Computed values

W2Al5N7 (P-6m2) | DFT-PBEsol | calculated E_gap: 0.00 eV
Ge2STe (Cm) | GW (G0W0 from PBE) | calculated E_gap: 0.43 eV
PbGeBr4 (C2/m, monoclinic), on the lattice of PbGeCl4 | PBE0@PBE | calculated E_gap: 3.67 eV
SnPbAs2 (I-42d, tetragonal) | DFT-PBE | calculated E_gap: 0.00 eV
ScB3N4 (P-6m2, hexagonal) | PBE+D2 | calculated E_gap: 0.00 eV
Cs2FI (R-3m, rhombohedral) | r²SCAN+D3(BJ) | calculated E_gap: 4.13 eV
bismuth tantalate (I4_1/amd, tetragonal) | DFT-PBE | calculated E_gap: 2.89 eV; vs observed: BiTaO4 (phase not stated): band gap 2.7 eV
InCu2ScO4 (P-3m1, trigonal), +2% biaxial strain in the (0001) plane | GW (G0W0 from PBE) | calculated E_gap: 1.79 eV
silica (Pna2_1, orthorhombic), -3% biaxial strain in the (001) plane | HSE06@PBE | calculated E_gap: 7.54 eV; vs observed: unstrained SiO2 (phase not stated): band gap 9.0 eV (300 K)
B82 InNi2 | LAK | calculated E_gap: 0.00 eV
magnesium selenide (P6_3mc, hexagonal) | DFT (LDA) | calculated E_gap: 2.54 eV; vs observed: MgSe (zincblende, F-43m): band gap 4.0 eV
ordered SrZr0.5Ti0.5O3 (Fm-3m, cubic) | HSEsol | calculated E_gap: 3.81 eV
Ca4CSI2 (C2/m, monoclinic) | DFT-PBE | calculated E_gap: 0.90 eV
TiSO5 (Pnma, orthorhombic), +1.6% biaxial strain in the (001) plane, other dimensions held | DFT (r2SCAN) | calculated E_gap: 2.53 eV
titanium diselenide, 2D form, +1.5% biaxial strain in its plane | DFT (r2SCAN) | calculated E_gap: 0.00 eV
ordered Ba0.5Ca0.5Mg2As2 (P2/m, monoclinic), -0.8% biaxial strain in the (001) plane | DFT-PBE | calculated E_gap: 1.03 eV
ordered AlP0.5As0.25Sb0.25 (Pmm2, orthorhombic), -3% biaxial strain in the (010) plane, other dimensions held | DFT (r2SCAN) | calculated E_gap: 0.54 eV
MnTiBa2Sb4 (I-4m2, tetragonal), +1.5% shear strain between [110] and [001] | DFT-PBE (remark: doubtful) | calculated E_gap: 0.00 eV
Zn2SbI (P3m1, trigonal), on the lattice of Zn2AsI | PBE+D3(BJ) | calculated E_gap: 0.00 eV
ordered W0.5Mo0.5SSe (P-6m2, hexagonal), +3% biaxial strain in the (0001) plane | LDA (VWN) (remark: doubtful: the gap is so narrow that the bands may be crossed or inverted) | calculated E_gap: 0.05 eV; vs observed: W0.5Mo0.5SSe (alloy, P63/mmc): optical gap 1.74 eV (nanostructure, UV-Vis absorbance)
ordered Cs0.5K0.5Cl (Cmcm, orthorhombic) | PBE0@PBE | calculated E_gap: 6.73 eV
ReNbGe2Si2 (Cm, monoclinic), +0.5% biaxial strain in the (001) plane | DFT-PBEsol | calculated E_gap: 0.00 eV
ordered Si0.5Sn0.5 (P6_3mc, hexagonal), at 2 GPa | HSE06@PBE | calculated E_gap: 1.00 eV
Cu2NF (P-4m2, tetragonal), at 10 GPa | PBE+D3(BJ) | calculated E_gap: 0.00 eV
ordered InSe0.75S0.25 (P3m1, trigonal) | DFT (LDA) | calculated E_gap: 0.24 eV
ordered FeS0.5Se0.5 (I2_12_12_1, orthorhombic), on the lattice of Mn2SSe | DFT-PBE | calculated E_gap: 0.00 eV
In3GaTe2Se2 (P3m1) | HSE06@PBE (remark: doubtful: a single step from semilocal orbitals may not be sound here) | calculated E_gap: 0.34 eV
ordered Hf0.5Ti0.5O2 (I-4m2, tetragonal) | GW (G0W0 from PBE) | calculated E_gap: 3.98 eV; vs observed: Hf0.5Ti0.5O2 (orthorhombic, Pbcn): optical gap 3.42 eV (film, annealed, indirect allowed transition, XPS Hf:Ti 0.38:0.62, optical absorption)
SnCuNi2 (Fm-3m, cubic), +2.4% uniaxial strain along [111] | PBEsol+SOC | calculated E_gap: 0.00 eV
GeSi3 (P-4m2), +2% biaxial strain in the (100) plane | GW (G0W0 from PBE) | calculated E_gap: 0.71 eV
Sn2LiAs2 (R-3m, rhombohedral) | DFT (LDA) | calculated E_gap: 0.00 eV
In3Te4 (R-3m, rhombohedral), +0.8% biaxial strain in the (0001) plane | PBE+D3(BJ) | calculated E_gap: 0.00 eV